Computed values

Task: estimate the GFN1-xTB (tight binding) result for ZrSi₃C₄ in No. 115 (remark: without LO-TO splitting).
Answer: highest Γ-point phonon frequency 715 1/cm

Q: What does rVV10 give for AlSBr in No. 12 (remark: without LO-TO splitting)?
A: The highest Γ-point phonon frequency is 478 1/cm.

Q: What does PET-OMAD-S (machine-learned potential) give for VIrGe in F-43m (remark: without LO-TO splitting)?
A: The highest Γ-point phonon frequency is 239 1/cm.

Task: estimate the r2SCAN result for BaSb₂Al₂O₇ in No. 155 (-1.2% [112̄0] uniaxial strain) (remark: without LO-TO splitting).
Answer: highest Γ-point phonon frequency 994 1/cm

Q: What does r2SCAN give for the strontium calcium arsenide SrCa₂As₂ in No. 164 ((0001) plane strained biaxially by +2.4%, remaining dimensions unchanged) (remark: without LO-TO splitting)?
A: The highest Γ-point phonon frequency is 201 1/cm.

Task: estimate the PBEsol result for the manganese germanide Mn₃Ge in No. 225 (remark: doubtful; without LO-TO splitting).
Answer: highest Γ-point phonon frequency 284 1/cm

Q: What does PET-MAD-S 1.6 (machine-learned potential) give for the hafnium molybdenum niobium germanide HfMoNb₂Ge₂ in No. 107 (remark: without LO-TO splitting)?
A: The highest Γ-point phonon frequency is 296 1/cm.

Task: estimate the HSE06 result for In₂Ga₂AsP₃ in No. 156 (using the In₂Al₂AsP₃ cell parameters) (remark: without LO-TO splitting).
Answer: highest Γ-point phonon frequency 370 1/cm

Task: estimate the PET-OMAD-S (machine-learned potential) result for HfTiLi in P4/nmm (remark: without LO-TO splitting).
Answer: highest Γ-point phonon frequency 353 1/cm

Q: What does r2SCAN give for ilmenite lithium niobate (remark: without LO-TO splitting)?
A: The highest Γ-point phonon frequency is 790 1/cm.
Measurements on it find a highest zone-centre phonon of 738 cm⁻¹ (powder, Raman scattering).

Q: What does PBEsol give for alpha-molybdenum monoboride (shear strain of +2.25% between the [110] and [001] directions) (remark: without LO-TO splitting)?
A: The highest Γ-point phonon frequency is 677 1/cm.

Task: estimate the r²SCAN+D3(BJ) result for α-nitrogen in No. 205 (under 3 GPa pressure) (remark: without LO-TO splitting).
Answer: highest Γ-point phonon frequency 2429 1/cm
In the lab, N2 (Pa-3) at ambient pressure shows a highest zone-centre phonon of 2328 cm⁻¹ (Raman).

Task: estimate the PBEsol result for the beryllium cadmium selenide BeCd₄Se₅ in No. 82 (under 2 GPa pressure) (remark: without LO-TO splitting).
Answer: highest Γ-point phonon frequency 481 1/cm

Task: estimate the PET-OMAD-S (machine-learned potential) result for the cesium rubidium sodium arsenide Cs₃RbNa₂As₂ in No. 156 (remark: without LO-TO splitting).
Answer: highest Γ-point phonon frequency 147 1/cm

Q: What does Stillinger-Weber (force field) give for Cd₅S₂Se₃ in No. 160 (under biaxial strain of +0.5% in the (0001) plane) (remark: without LO-TO splitting)?
A: The highest Γ-point phonon frequency is 364 1/cm.

Task: estimate the HSE06 result for CoSnCl₅F in No. 1 (under 1 GPa pressure) (remark: without LO-TO splitting).
Answer: highest Γ-point phonon frequency 420 1/cm